Simulation summary

* tetragonal CuZrSiAs (P4/nmm, tetragonal): DFT-r2SCAN V/N 16.1 Å^3/atom
* Rb2PdSe2 (Immm): r²SCAN+rVV10 V/N 28.8 Å^3/atom
* double perovskite MoCoBa2O6: r²SCAN+U V/N 13.3 Å^3/atom [observed: volume = 13.22 Å³/atom (diffraction)]
* CuAu-ordered AlCuSe2: DFT-r2SCAN V/N 21.5 Å^3/atom [observed: AlCuSe2 (I-42d): volume = 21.54 Å³/atom (diffraction)]
* Mg2In2S5 (P3m1): r²SCAN+rVV10 V/N 22.3 Å^3/atom
* triclinic Ti12Sn3O32C (P1, triclinic), non-spin-polarized: r²SCANh V/N 10.5 Å^3/atom
* tetragonal NbO5As (P4/n, tetragonal): r²SCANh V/N 12.5 Å^3/atom
* cubic CdLi6Cl8 (Fm-3m, cubic): r²SCAN+rVV10 V/N 18.2 Å^3/atom